{"compound": "Al6PAs5", "space_group": "C222", "system": "+1.5% biaxial strain in the (001) plane", "method": "HSE", "theoretical electronic band gap [eV]": 1.96}
{"compound": "In2AlGaTeSe3", "space_group": "Cm", "method": "LDA", "remark": "doubtful: it includes the strain energy of another functional's geometry", "In2AlGaSe4–In2AlGaTe4 mixing energy (Cm endmembers as reference) [meV/atom]": 9.224}
{"compound": "ReIr3", "space_group": "P6_3/mmc", "method": "AM05", "E_f [eV per atom]": -0.15}
{"compound": "CsH2I", "space_group": "Pmmn", "system": "+2.4% biaxial strain in the (001) plane", "method": "GGA-PBEsol", "atomic volume [Å³ per atom]": 30.7}
{"compound": "NaN3", "space_group": "I4/mcm", "method": "GGA-PBEsol", "elastic Debye temperature θD [K]": 392.9}
{"compound": "Y2ScInN4", "space_group": "P4/mmm", "system": "+3% biaxial strain in the (001) plane", "method": "LDA", "theoretical electronic band gap [eV]": 0.00}
{"compound": "Ni2Au", "space_group": "I4/mmm", "method": "GGA-PBEsol", "bulk modulus K [GPa]": 200}
{"compound": "LiSr2AuO4", "space_group": "P4/mmm", "method": "PBEsol+U+D3(BJ)", "orientationally averaged effective hole mass (harmonic average) [m0]": 1.316}
{"compound": "HgZn5Se2Te4", "space_group": "P3m1", "method": "GGA-PBEsol", "atomic volume [Å³ per atom]": 27.1}
{"compound": "Ga3B2As4Sb", "space_group": "R3m", "method": "GGA-PBEsol", "lowest Γ-point phonon frequency excluding acoustic modes (imaginary reported as negative) [cm⁻¹]": 45.86}
{"compound": "LaNi4Zn", "space_group": "Cmmm", "system": "on the lattice of LaPd4Zn", "method": "GGA-PBEsol", "lowest Γ-point phonon frequency excluding acoustic modes (imaginary reported as negative) [cm⁻¹]": 22.40}
{"compound": "Cs2AuCdI", "space_group": "P4/nmm", "system": "at 8 GPa", "method": "GGA-PBEsol", "mean density of states in a window of roughly ±0.2 eV centred on EF [states/eV per atom]": 0.182}
{"compound": "Nb3FeRh2", "space_group": "P4/mmm", "method": "r²SCAN", "remark": "doubtful; without LO-TO splitting", "ω_max(Γ) [cm⁻¹]": 243}
{"compound": "Be3ZnS2Se2", "space_group": "R3m", "system": "-4.5% biaxial strain in the (0001) plane", "method": "r²SCAN", "atomic volume [Å³ per atom]": 15.9}
{"compound": "CoCuSn2", "space_group": "P-3m1", "method": "GGA-PBEsol", "remark": "without LO-TO splitting", "ω_max(Γ) [cm⁻¹]": 249}
{"compound": "RbCdBiBr3Cl3", "space_group": "P1", "method": "GGA-PBEsol", "elastic Debye temperature θD [K]": 108.6}
{"compound": "Lu4SnC2Sb", "space_group": "P-6m2", "method": "HSE", "theoretical electronic band gap [eV]": 0.00}
{"compound": "BeTe", "space_group": "P4_2/mnm", "system": "-2% uniaxial strain along [110]", "method": "GFN1-xTB (tight binding)", "atomic volume [Å³ per atom]": 22.4}
{"compound": "InAl2N3", "space_group": "P3m1", "system": "+2.25% biaxial strain in the (10-10) plane", "method": "r²SCAN+D4", "theoretical electronic band gap [eV]": 1.14}
{"compound": "SnSi2", "space_group": "I4_1/amd", "method": "r²SCAN", "remark": "without LO-TO splitting", "ω_max(Γ) [cm⁻¹]": 437}
{"compound": "CaWF6", "space_group": "Fm-3m", "method": "rSCAN", "remark": "doubtful: the average over energy may be far from the value at the Fermi level itself, and can even change the other way", "mean density of states in a window of roughly ±0.2 eV centred on EF [states/eV per atom]": 1.877}
{"compound": "Ag3H2F", "space_group": "I4/mmm", "method": "GW (G₀W₀@r²SCAN)", "theoretical electronic band gap [eV]": 1.37}
{"compound": "HgTe", "space_group": "P4_2/mnm", "system": "+1% biaxial strain in the (001) plane", "method": "SevenNet-0 (machine-learned potential)", "atomic volume [Å³ per atom]": 39.4, "expt.": "unstrained HgTe (F-43m): volume 34.01 Å³/atom (diffraction)"}
{"compound": "YTiN", "space_group": "P4/nmm", "method": "HSE", "remark": "without LO-TO splitting", "ω_max(Γ) [cm⁻¹]": 537}